DFT results

Crystal	Space group	Case	Functional	Remark	Result	expt.
Sc$_{2}$CoAgSn$_{2}$ intermetallic	P3m1, #156	(10$\bar{1}$2) slab	r2SCAN+rVV10	-	surface energy per unit area 1.3 J/m^2	-
lanthanum cerium nitride (LaCeN$_{2}$)	R$\bar{3}$m, #166	-	r²SCAN	-	calculated bandgap 0.0 eV	-
Ge1 O5 Sn3	P2$_{1}$, #4	Ni interstitial (Ni$_{\mathrm{i}}$)	r2SCAN, against HSE06's band edges	-	E$_{C}$ − E$_{D}$ 1.27 eV; acceptor ionization energy 1.17 eV; distance of the deepest charge transition level from the closer band edge 1.16 eV	-
η-carbide-type Zr$_{3}$Zn$_{3}$O	-	-	r²SCAN	-	average volume per atom 16 Å³ per atom	-
iron indium germanide (Fe$_{5}$In$_{3}$Ge$_{2}$)	Cmcm, #63	-	r²SCAN	-	magnetic moment 0.0 μB/atom	-
Rb2NaYI6	Fm-3m	-	r2SCAN+rVV10	-	volumetric mass density 3.95 g/cm3; energy relative to the most stable decomposition products 48 meV per atom; E$_{coh}$ 3.19 eV per atom	-
Ge2 N1 Y4	I4/mmm, #139	-	r²SCAN	-	magnetic moment 0.0 μB/atom	-
F6 Ge1 Mg1	R$\bar{3}$, #148	-	HSE	-	calculated minimum direct energy gap 8.85 eV	-
F5 Li1 Si1	C2/c, #15	-	r2SCAN+rVV10	-	magnetic moment 0.0 μB/atom	-
Ba7 Cu4 La16 O40 Pb1 Pt4	P1, #1	-	r2SCAN+U	the magnetic order is undecided	magnetic moment 0.1 μB/atom	-
ThAl$_{3}$ intermetallic	P6$_{3}$/mmc, #194	-	r²SCAN	-	volumetric mass density 6.13 g/cm3; energy relative to the most stable decomposition products -35 meV per atom; E$_{coh}$ 4.61 eV per atom; DOS at E$_{F}$ 0.55 per eV per atom	density 6.14 g/cm³ (hexagonal, powder, experimental density; X-ray density is identical)
RuSb	Pnma	-	GGA-PBEsol	-	average volume per atom 18 Å³ per atom	volume 18.15 Å³/atom (diffraction)
potassium hafnium selenide (K$_{2}$Hf$_{3}$Se$_{6}$)	C2/m, #12	-	r²SCAN	-	volumetric mass density 6.09 g/cm3; energy relative to the most stable decomposition products 5 meV per atom; E$_{coh}$ 4.83 eV per atom; DOS at E$_{F}$ 0.35 per eV per atom	-
RhZn intermetallic	Pm$\bar{3}$m, #221	-	r²SCAN	-	magnetic moment 0.0 μB/atom	-
TlY17Ir6O36	P1	-	r²SCAN	-	magnetic moment 0.0 μB/atom	-
Co4Ni3	P63/m	interstitial B	r²SCAN	-	interstitial boron binding energy -0.87 eV; volume change on inserting one B atom 8.9 Å3; change in total cell magnetisation on addition of one boron atom -1.19 μ_B	-